Calculations on Ga4BPAs4 [No. 44] with TPSS (remark: doubtful: it includes the strain energy of another functional's geometry) yield an E_form of -0.2 eV atom⁻¹.

Calculations on Hf2TiPd2Ni2Sb4 [No. 6] with SCAN (remark: doubtful: it includes the strain energy of another functional's geometry) yield an E_form of -0.6 eV atom⁻¹.

With r2SCAN+D4+SOC, we obtain for C2H12Al2N2 [P21/c] an E_form of -0.2 eV atom⁻¹.

With mBEEF, we obtain for MgZrCu4 [No. 216] an E_form of -0.2 eV atom⁻¹.

With r2SCAN+rVV10, we obtain for Ru4Ni5 [No. 139] an E_form of 0.2 eV atom⁻¹.

With RPA@r2SCAN, we obtain for silver aluminum sulfide [No. 160] an E_form of -1.0 eV atom⁻¹.

Calculations on EuCuSBr [P4/nmm] with PBEsol yield an E_form of -1.2 eV atom⁻¹.

With PET-OMat-S (machine-learned potential), we obtain for Co3Mn2Al2Ni [No. 115] an E_form of -0.4 eV atom⁻¹.

With PBEsol, we obtain for Pb2SnHg2Se5 [No. 107] an E_form of -0.3 eV atom⁻¹.

Calculations on Cu3CoPt2Ni2 [No. 47] with PET-OMat-S (machine-learned potential) yield an E_form of 0.0 eV atom⁻¹.

Calculations on ordered Al0.25In0.75P0.25Sb0.625As0.125 [No. 8] with PET-OMAD-S (machine-learned potential) yield an E_form of -0.1 eV atom⁻¹.

With LDA, we obtain for RuCuZn2 [R-3m] (remark: doubtful: it includes the strain energy of another functional's geometry) an E_form of 0.0 eV atom⁻¹.

Calculations on BeZn5S4Te2 [No. 146] with SCAN (remark: doubtful: it includes the strain energy of another functional's geometry) yield an E_form of -0.7 eV atom⁻¹.

In experiments on VPt3 (I4/mmm), the formation enthalpy is -110 kJ/mol (direct synthesis calorimetry at 1473 K). Calculations on VPt3 [No. 59] with SOGGA yield an E_form of -0.5 eV atom⁻¹.

With r2SCAN, we obtain for tantalum phosphide [No. 63] an E_form of -0.6 eV atom⁻¹.

Calculations on Au4InSn2Sb [No. 139] with vdW-DF2 yield an E_form of -0.2 eV atom⁻¹.

With HSE06, we obtain for Mn6ZnGe [No. 187] an E_form of 0.0 eV atom⁻¹.

Calculations on C3H9ClSi [P21/m] with LDA (remark: doubtful: it includes the strain energy of another functional's geometry) yield an E_form of -0.5 eV atom⁻¹.

Calculations on Ti3MnPd4 [P4/mmm] with MS-PBEl (remark: doubtful: it includes the strain energy of another functional's geometry) yield an E_form of -0.6 eV atom⁻¹.

With PBEsol, we obtain for Ti8Sn [No. 139] an E_form of -0.1 eV atom⁻¹.

Calculations on ZnTaNi2 [No. 123] with PBEsol yield an E_form of -0.3 eV atom⁻¹.

When ZnN6 (phase not stated) is measured, the formation enthalpy is 52 kcal/mol (298.15 K). With rev-vdW-DF2, we obtain for ZnN6 [P21/c] an E_form of 0.3 eV atom⁻¹.

With HSE06, we obtain for ScTaNi4Ga2 [No. 187] an E_form of -0.5 eV atom⁻¹.

Calculations on SrMg2InGe [No. 107] with MS-B86bl (remark: doubtful: it includes the strain energy of another functional's geometry) yield an E_form of -0.4 eV atom⁻¹.